formula	space group	case	lab value	theory	remark	result
zirconium aluminum nitride (Zr$_2$AlN)	P6$_3$/mmc, hexagonal	neutral point defect $\mathrm{V_{N}}$, 32 atoms per supercell	-	DFT (PBEsol)	-	density of states within about 0.4 eV of the Fermi level 0.499 states/eV per atom
Al$_6$N$_5$P	P3m1, trigonal	neutral point defect $\mathrm{V_{N}}$ (site 2 of 5), 36 atoms per supercell	-	PBE+D3(BJ)	-	density of states within about 0.4 eV of the Fermi level 0.160 states/eV per atom
TiMoS4	P-6m2	As substituting for S (next to 3 Mo), 1 in 16	-	r²SCAN+D3(BJ)	-	density of states within about 0.4 eV of the Fermi level 0.361 states/eV per atom
CGe$_2$Si$_3$	P3m1, trigonal	point defect $\mathrm{P_{Ge}}$ (site 1 of 2), 1 out of 8	-	GFN1-xTB (tight binding)	-	density of states within about 0.4 eV of the Fermi level 0.159 states/eV per atom
Sn3Ge5	Pmc21	As substituting for Ge (site 4 of 5), 5% As	-	DFT (PBEsol)	-	density of states within about 0.4 eV of the Fermi level 0.139 states/eV per atom
silicon carbide	Pm, monoclinic	point defect $\mathrm{N_{C}}$ (site 2 of 6), 1 out of 12	-	r2SCAN meta-GGA	-	density of states within about 0.4 eV of the Fermi level 0.033 states/eV per atom
intermetallic Pt$_2$TiAl$_6$	C2/m, monoclinic	point defect $\mathrm{Zn_{Al}}$ (4-fold site), 1 out of 24	-	r2SCAN meta-GGA	-	density of states within about 0.4 eV of the Fermi level 0.543 states/eV per atom
CoGe$_2$Pt$_3$Si$_2$	Pm, monoclinic	neutral point defect $\mathrm{Co_{Si}}$ (6-fold site), 32 atoms per supercell	-	DFT (PBE)	-	density of states within about 0.4 eV of the Fermi level 0.394 states/eV per atom; spin polarisation near the Fermi level -23.80 %; net spin moment of the cell 2.854 μB; largest spin moment on one atom 2.010 μB
intermetallic CdPt$_3$	Pm-3m, cubic	-	-	DFT (PBE)	-	density of states within about 0.4 eV of the Fermi level 0.797 states/eV per atom
fcc nickel	-	-	ordered moment 0.62 μB (for Ni, neutron scattering)	revPBE	-	density of states within about 0.4 eV of the Fermi level 1.555 states/eV per atom; spin polarisation near the Fermi level -72.63 %; largest spin moment on one atom 0.697 μB
hafnium tantalum carbide (HfTa$_3$C$_4$)	Pm-3m, cubic	point defect $\mathrm{P_{C}}$ (next to 2 Hf and 4 Ta), 1 out of 16	-	DFT (PBE)	-	density of states within about 0.4 eV of the Fermi level 0.317 states/eV per atom
niobium(IV) carbide	Immm, orthorhombic	-	-	DFT (PBEsol)	-	density of states within about 0.4 eV of the Fermi level 0.359 states/eV per atom; Drude plasma energy (mean over directions) 7.574 eV; resistivity times mean free path, ρλ (mean over directions) 7.100 10⁻¹⁶ Ω m²
titanium ruthenium oxide (TiRuO$_4$)	P-42$_1$m, tetragonal	neutral point defect $\mathrm{Ti_{Ru}}$, 24 atoms per supercell	-	WC	-	density of states within about 0.4 eV of the Fermi level 0.431 states/eV per atom
Ni2RuAl3	P-3m1	-	-	DFT (PBE)	-	density of states within about 0.4 eV of the Fermi level 0.514 states/eV per atom; highest zone-centre vibration of the computed cell 352.6 cm⁻¹; Drude plasma energy (mean over directions) 4.991 eV; Drude plasma energy (in the basal plane) 4.977 eV; Drude plasma energy (along c) 5.020 eV; resistivity times mean free path, ρλ (mean over directions) 10.80 10⁻¹⁶ Ω m²
Ti2CN	R-3m	neutral C vacancy, 28-atom cell	-	DFT-LDA	-	density of states within about 0.4 eV of the Fermi level 0.319 states/eV per atom
CHf$_4$N$_3$	C2/m, monoclinic	point defect $\mathrm{Zr_{Hf}}$ (next to 1 C and 5 N), Zr doping level: 12.5%	-	r2SCAN meta-GGA	-	density of states within about 0.4 eV of the Fermi level 0.260 states/eV per atom
intermetallic FeCoNi	P3m1, trigonal	neutral point defect $\mathrm{V_{Fe}}$, 27 atoms per supercell	-	r2SCAN meta-GGA	-	density of states within about 0.4 eV of the Fermi level 0.938 states/eV per atom; spin polarisation near the Fermi level -71.85 %; net spin moment of the cell 46.05 μB; largest spin moment on one atom 2.939 μB
AgCuSn	I4/mmm	-	-	WC	-	density of states within about 0.4 eV of the Fermi level 0.334 states/eV per atom
tantalum tungsten nitride (Ta$_3$W$_3$N$_4$)	P4mm, tetragonal	point defect $\mathrm{O_{N}}$ (site 4 of 4), O doping level: 25%	-	r2SCAN meta-GGA	-	density of states within about 0.4 eV of the Fermi level 0.317 states/eV per atom
BrPRu$_2$S$_2$	P2$_1$, monoclinic	-	-	DFT-LDA	doubtful	density of states within about 0.4 eV of the Fermi level 0.203 states/eV per atom
MoTe2	-	neutral Mo-on-Te antisite (site 1 of 2) in a sheet, 36-atom cell	-	DFT-LDA	-	density of states within about 0.4 eV of the Fermi level 0.345 states/eV per atom
NbO$_8$TaVW	Pm, monoclinic	-	-	r2SCAN meta-GGA	-	density of states within about 0.4 eV of the Fermi level 0.384 states/eV per atom; spin polarisation near the Fermi level 34.73 %; largest spin moment on one atom 1.285 μB
tantalum molybdenum sulfide (TaMoS$_4$)	P-6m2, hexagonal	-	-	optB88-vdW	-	density of states within about 0.4 eV of the Fermi level 0.334 states/eV per atom
CHf$_2$N$_4$Ti$_3$	R-3m, rhombohedral	neutral point defect $\mathrm{V_{Ti}}$ (site 2 of 2), 40 atoms per supercell	-	DFT (PBEsol)	-	density of states within about 0.4 eV of the Fermi level 0.344 states/eV per atom